Calculated properties

tetragonal Pd6MnTa [P4/mmm, #123] | r²SCAN+SOC | density of states within about 0.2 eV of the Fermi level: 0.295 states/eV per atom | largest spin moment on one atom: 4.200 μB | largest orbital moment on one atom, in size: 0.010 μB
tetragonal GaZn2AuSr [I4mm, #107] | HSE06 (remark: without LO-TO splitting) | highest zone-center phonon frequency: 181 cm-1
tetragonal AlMg3Ba4 [P4/mmm, #123] | rMS-RPBEl | formation energy: -0.03 eV/atom
Ba2AuP [R3m] | LC-ωPBE+SOC | calculated smallest direct gap: 5.373 eV | shear modulus (Hill average): 13.33 GPa | Young's modulus (Hill average): 33.94 GPa | elastic constant C11: 47.45 GPa | elastic constant C12: 18.60 GPa | elastic constant C13: 13.67 GPa
orthorhombic Cu3Mo4 [Fmmm, #69], [001] axis strained uniaxially by +1.2% | HISS | calculated band gap: 0.00 eV
rhombohedral IrKSe2 [R-3m, #166] | optB88-vdW | elastic constant C13: 41.10 GPa | elastic constant C33: 65.86 GPa | elastic constant C44: 33.74 GPa | Poisson's ratio (Hill average): 0.273 | longitudinal speed of sound in a polycrystal: 3.882 km/s | transverse speed of sound in a polycrystal: 2.170 km/s
cubic BaSiBr6 [Fm-3m, #225] | RS-DDH | calculated band gap: 4.07 eV
ideal β-cristobalite silica, [111] axis strained uniaxially by +1.5% | r²SCAN | volume: 17.0 Å³/atom; vs experimental value: unstrained SiO2 (Fd-3m): volume = 15.04 Å³/atom (diffraction)
rhombohedral FeRbF6 [R-3m, #166], up-up-down spin configuration | PBEsol | net magnetic moment: 0.12 μB/atom
rhombohedral tungsten diselenide (WSe2) [R-3m, #166] | r²SCAN+rVV10 | volume: 20.6 Å³/atom; vs experimental value: WSe2 (P63/mmc): volume = 20.26 Å³/atom (diffraction)
tetragonal Ga5NiFe4 [P4/mmm, #123] | v2-sregTM | density of states within about 0.2 eV of the Fermi level: 0.888 states/eV per atom | spin polarisation near the Fermi level: -61.59 % | largest spin moment on one atom: 0.941 μB
tetragonal BiAg3Se4 [I-42m, #121], under biaxial strain of +2.4% in the (001) plane | PBEsol | density of states within about 0.2 eV of the Fermi level: 0.599 states/eV per atom | energy relative to the unstrained cell: 2.637 meV/atom | mean in-plane stress, positive in tension: 0.650 GPa